r2SCAN run on cubic CaSrZrSnO6 (F-43m) finished: cell volume per atom = 13.6 Å^3/atom
PBE run on cubic intermetallic La4CoIn (F-43m) finished: ΔEf = -0.26 eV atom⁻¹
LDA run on tetragonal BaCaSn2O6 (barium calcium tin oxide) (P4/mmm) (remark: doubtful) finished: calculated E_gap = 1.65 eV
PBEsol run on trigonal AgCuClBr (P3m1) finished: ΔEf = -0.38 eV atom⁻¹
PBEsol run on NaCl-type LaS finished: ΔEf = -2.24 eV atom⁻¹ [measured: formation enthalpy = -456 kJ/mol (298 K)]
PET-OMat-S (machine-learned potential) run on rock-salt TiC (Fm-3m) finished: cell volume per atom = 10.2 Å^3/atom [measured: volume = 10.13 Å³/atom (diffraction)]
vdW-DF2 run on trigonal GeSnS3Se (P3m1) (remark: doubtful: it includes the strain energy of another functional's geometry) finished: ΔEf = -0.10 eV atom⁻¹
optB88-vdW run on monoclinic TaMo3S5Te3 (Pm) finished: D(E) averaged from about 0.4 eV below to about 0.4 eV above EF = 0.315 states/eV per atom
PBEsol run on tetrataenite (NiFe), biaxially strained by +2.4% in the (001) plane, cell otherwise fixed finished: net spin moment = 1.64 μ_B/atom [measured: unstrained Fe0.5Ni0.5 (alloy, Fm-3m): saturation moment per atom = 1.69 μB (experimental value quoted from Swartzendruber et al.)]
RPBE run on tetragonal BaSrHf2O6 (barium strontium hafnium oxide) (P4/mmm), under biaxial strain of -1.6% in the (110) plane finished: elastic strain energy = 7.264 meV per atom, average in-plane stress (σxx + σyy)/2 (tensile > 0) = -5.474 GPa
PET-MAD-S 1.6+D3(BJ) (machine-learned potential) run on trigonal ordered MoS1.5Se0.5 (P3m1), ε = -3% along [0001], all other strain components zero finished: elastic strain energy = 3.216 meV per atom, uniaxial normal stress (compression negative) = -1.956 GPa
r2SCAN run on trigonal Ga2AlAsSb2 (P3m1) finished: calculated E_gap = 0.62 eV